Calculated properties

compound  symmetry  case  method  remark  result  observed
Ga₃AlN₄  Pm, #6  (001) plane strained biaxially by +1%  PBE  -  theoretical E_g 2.3 eV  Ga3AlN4 (alloy, P63mc): band gap 3.95 eV (film, 106 nm, 300 K, spectroscopic ellipsometry)
defect chalcopyrite CdIn2Te4  I-4  -  PET-OMAD-S (machine-learned potential)  -  volume 34 A^3/atom  volume 34.10 Å³/atom (diffraction)
YSc2InN4  R3m  -  r²SCAN  without LO-TO splitting  highest optical phonon frequency at Γ 624 1/cm  -
Co₅Cu  P-62m, #189  +3.6% uniaxial deformation along [1-100]  PBEsol  -  DOS within ~0.2 eV of E_F 0.764 states/eV per atom; degree of spin polarisation around E_F -60.31 %; max. atomic spin moment m_s 1.706 μ_B; ΔE vs. the undeformed cell 9.986 meV atom⁻¹  -
K2AuGaCl6  Fm-3m  -  PBE  -  volume 27 A^3/atom  -
In₄Ga₃ScN₈  Pm, #6  -  MACE-MPA-0 (machine-learned potential)  -  polycrystalline shear modulus in the Voigt-Reuss-Hill approximation 56.59 GPa; polycrystalline Young's modulus (Hill) 146.8 GPa  -
molybdenum(IV) selenide (MoSe₂)  -  sheet, uniaxial strain of +2% in the sheet plane, transverse to the shortest primitive vector, no Poisson relaxation  PET-OMAD-S (machine-learned potential)  -  lowest optical phonon frequency at Γ (imaginary shown as negative) 160.9 1/cm  -
Sb₄Se₃Te₃  -  sheet, +3% in-plane biaxial strain  HSE06@PBE  -  theoretical E_g 0.4 eV  -
W  Im-3m  -  PBE  -  C44 143.6 GPa; Poisson's ratio (Voigt–Reuss–Hill average) 0.290; polycrystalline longitudinal elastic wave velocity v_l 5.153 km/s; transverse sound velocity v_t of the polycrystalline aggregate 2.801 km/s; elastic-constant Debye temperature T_D 368.2 K  C44 157 GPa (single crystal, 298 K), Poisson's ratio 0.29 (wire), longitudinal speed of sound 5.18 km/s (ultrasonic), transverse speed of sound 2.88 km/s, Debye temperature 400 K (bcc)
CaMg₂Sb₂  P-3m1, #164  +2.4% uniaxial deformation along [1-100]  PBE  -  ⟨ε_⊥⟩ -0.589 %  -
Pb₃C₂Ge  Pm, #6  -  PET-OMat-S (machine-learned potential)  without LO-TO splitting  highest optical phonon frequency at Γ 465 1/cm  -
half-Heusler GdNiBi  -  -  MACE-MPA-0 (machine-learned potential)  -  polycrystalline longitudinal elastic wave velocity v_l 3.939 km/s; transverse sound velocity v_t of the polycrystalline aggregate 2.170 km/s; elastic-constant Debye temperature T_D 252.1 K  -
Cd₂SeTe  R3m, #160  at the lattice parameters of Hg₂SeTe  r2SCAN0+SOC  -  theoretical smallest direct gap 1.538 eV  -
L12 TiPd₃  -  at the lattice parameters of TiZn₃  PBEsol  doubtful  DOS within ~0.2 eV of E_F 0.322 states/eV per atom  -
PtPdCl₈  Imm2, #44  -  PBE  -  theoretical E_g 0.0 eV  -
V₂Fe₂₁P₆  Fm-3m, #225  -  PBE  -  volume 12 A^3/atom  -